| Formula | Space group | System | expt. | Method | Remark | Result |
|---|---|---|---|---|---|---|
| cubic LiZrRuAs | F-43m | - | - | DFT (LDA) | - | volume 14 Å³/atom |
| monoclinic Nb2W2CN3 | Pm | - | - | DFT-r2SCAN | - | lattice constant a 5.706 Å; lattice constant b 2.923 Å; lattice constant c 5.817 Å; density 11.92 g/cm³; mean distance to the nearest neighbour 2.181 Å; β of the conventional cell 119.3 ° |
| cubic aluminum antimonide | - | under 2 GPa pressure | AlSb (F-43m) at ambient pressure: volume = 28.86 Å³/atom (diffraction) | DFT-r2SCAN | - | volume 29 Å³/atom |
| cubic V6PtGa | Pm-3 | - | - | DFT-PBEsol | - | shear modulus (Hill average) 98.54 GPa; Young's modulus (Hill average) 256.2 GPa; elastic constant C11 378.5 GPa; elastic constant C12 131.1 GPa; elastic constant C44 84.58 GPa; Poisson's ratio (Hill average) 0.300 |
| Pb3Sn2Se2Te3 | R3m | - | - | DFT-PBEsol | - | lowest optical phonon at the zone centre (negative if imaginary) 34.16 cm⁻¹ |
| orthorhombic Al3NP2 | Imm2 | - | - | PBEsol+D3 | - | energy of formation -0.8 eV/atom |
| BaPb2O3 | Imma | on the lattice of BaSn2O3 | - | DSH | - | calculated band gap 2.5 eV |
| BaSrLaRuO6 | R3 | +3% uniaxial strain along [11-20], other dimensions held | - | r²SCAN+rVV10 | not the ground state | net moment 0.3 μB/atom |
| orthorhombic WPt | Pmma | - | - | TM | - | volume 15 Å³/atom |
| WAs2 | C2/m | - | - | DFT-r2SCAN | - | density of states within about 0.2 eV of the Fermi level 0.357 states/eV per atom |
| trigonal AlPbO3 | P-31m | - | - | DFT-r2SCAN | - | calculated smallest direct gap 0.537 eV |
| tetragonal SnSi2 | I-4m2 | under 2 GPa pressure | - | DFT-r2SCAN | without LO-TO splitting | top optical phonon 454 cm-1 |